Mg4S2SeTe [Cmmm]
functional: DFT-PBEsol
volume: 20.3 Å³/atom

indium gallium arsenide InGa2As3 [I-4m2]
functional: DFT-PBEsol
volume: 24.5 Å³/atom

Mg2CdZn3O6 [Pmmm], -1.6% biaxial strain in the (001) plane
functional: DFT-PBEsol
volume: 10.1 Å³/atom

CoIrGeSi [P21], uniaxially strained by +1% along [001]
functional: DFT-PBEsol
volume: 12.7 Å³/atom

ordered Hg0.5Zn0.5S [P3m1], under 2 GPa
functional: Stillinger-Weber (force field)
volume: 21.8 Å³/atom

KRbGeF6 [P3m1]
functional: vdW-DF
volume: 16.3 Å³/atom

Na4H3F [Pm-3m], +0.5% uniaxial strain along [110]
functional: DFT-PBEsol
volume: 13.4 Å³/atom

SnMg3Si2N6 [P31m], under biaxial strain of +1% in the (11-20) plane
functional: PET-OMAD-S (machine-learned potential)
volume: 11.9 Å³/atom

chromium silver telluride Cr2AgTe4 [Fd-3m], under biaxial strain of -1% in the (001) plane
functional: DFT-PBEsol
volume: 25.4 Å³/atom
measured: unstrained Cr2AgTe4 (Fd-3m): volume = 26.25 Å³/atom (diffraction)

Li2Cr3TeO8 [R-3m]
functional: DFT-PBEsol
volume: 10.8 Å³/atom

ordered Mg0.5Zn0.5O [R-3m], uniaxially strained by -2.4% along [1-100]
functional: DFT-PBEsol
volume: 9.4 Å³/atom

titanium oxide TiO2 [Pnma], under biaxial strain of +4.5% in the (010) plane
functional: Buckingham (force field)
remark: doubtful: it relaxed to a cell whose proportions differ from the given one's by over 8%
volume: 18.4 Å³/atom
measured: unstrained TiO2 (P42/mnm): volume = 10.41 Å³/atom (diffraction)